According to LDA, cubic Co₂FeAl (Fm3̄m) has a volume of 10.8 A^3/atom.
At the r²SCAN+SOC level, trigonal LuAl₂Si₂ (P3̄m1) (-0.8% (0001) biaxial strain) shows an electronic density of states near the Fermi level (within about 0.2 eV) of 0.289 states/eV per atom, an E_strained − E_unstrained of 1.242 meV atom⁻¹ and a mean in-plane stress (negative in compression) of -1.387 GPa.
According to r²SCAN+rVV10+SOC, tetragonal AgAuSn₂ (P4/mmm) has an electronic density of states near the Fermi level (within about 0.2 eV) of 0.393 states/eV per atom.
At the LDA level, tetragonal Pb₂SSe (I4̄2d) shows a volume of 35.1 A^3/atom.
According to GGA-PBEsol, rhombohedral CaSc₂ZrO₆ (R3) has an electron band mass of 2.62 m_e.
At the GGA-PBEsol level, hexagonal Ti₆GaSi (P6̄m2) shows a lowest zone-center optical phonon frequency (negative if imaginary) of 119.4 cm⁻¹.
According to BEEF-vdW, triclinic HgTlF₆ (P1̄) has an electronic density of states near the Fermi level (within about 0.2 eV) of 0.637 states/eV per atom.
At the LDA level, tetragonal MgZnGe₂As₄ (I4̄) shows an electron band mass of 0.03 m_e.
At the rMS-RPBEl level, trigonal Ta₄W₅ (P3̄m1) shows an electronic density of states near the Fermi level (within about 0.2 eV) of 0.619 states/eV per atom.
At the r²SCAN0 level, ZnCdSSe (Cm) shows a computed minimum direct band gap of 3.069 eV. In experiments on Cd0.5Zn0.5S0.5Se0.5 (wurtzite, P63mc), the band gap is 2.43 eV (film, 300 K, optical transmission).
At the GGA-PBEsol level, trigonal Pb₄Cu₂SeTe₅ (P3m1) shows a density of 8.496 g/cm³, a nearest-neighbor distance averaged over all atoms of 2.941 angstrom, a unit-cell edge length a of 4.234 angstrom, a lattice constant c of 21.06 angstrom and a mean distance between the copper site and the 6 closest atoms of 2.772 angstrom.
At the MACE-MPA-0 (machine-learned potential) level, BaLu2Se3 (P-3m1) shows a volume of 26.6 A^3/atom.
According to BEEF-vdW, orthorhombic Rb₃K₃Hg₃Te₂Se (Imm2) has an enthalpy of formation of -0.80 eV atom⁻¹.
At the PET-OMat-S+D3(BJ) (machine-learned potential) level, rhombohedral Co₄P₄Se₃S (R3) shows a transverse wave speed cT in a polycrystalline solid of 4.258 km/s and a Debye temperature (elastic) of 584.3 K.
According to rVV10, rhombohedral MgVI₄ (R3̄m) has a max. atomic spin moment ms of 2.782 μ_B.
At the r²SCAN level, hexagonal MgPtP (P6̄m2) (constrained to the MgNiP lattice) shows a nearest-neighbor distance averaged over all atoms of 2.379 angstrom and a mean distance between the platinum site and the 3 closest atoms of 2.153 angstrom.
According to r²SCAN, rhombohedral In₂Al₂P₃As (R3m) (+1.5% (0001) biaxial strain) has an E_strained − E_unstrained of 5.160 meV atom⁻¹ and a mean in-plane stress (negative in compression) of 2.280 GPa.
According to MACE-MPA-0 (machine-learned potential), monoclinic LaGaAl (C2/m) has a volume of 23.5 A^3/atom.
According to OFR2, WIr2In (P4/mmm) has a computed energy gap of 0.00 eV.
At the r²SCAN level, Mg4SeTe3 (R3m) shows a lowest zone-center optical phonon frequency (negative if imaginary) of 32.68 cm⁻¹, a phonon thermal conductivity perpendicular to the c-axis at 300 K of 11.65 W/mK and a lattice thermal conductivity κL along c at 300 K of 8.866 W/mK.
According to G0W0+BSE, tetragonal BaSr₃Hf₄O₁₂ (P4/mmm) has an index of refraction n at a wavelength of 589 nm accounting for electron-hole attraction of 2.021.
According to r²SCAN, rhombohedral CaCd₂ZnTe₄ (R3m) has a density of 4.917 g/cm³, a nearest-neighbor distance averaged over all atoms of 2.796 angstrom, a unit-cell edge length a of 4.594 angstrom, a lattice constant c of 46.60 angstrom and a mean distance between the calcium site and the 4 closest atoms of 3.007 angstrom.
According to HSE, Y2PdTe (R-3m) has a computed energy gap of 0.00 eV.
According to r²SCAN, cubic Hf₃TiC₄ (Pm3̄m) has an electron-phonon interaction constant lambda of 0.222 and a 300 K electron mean free path of 16.80 nm.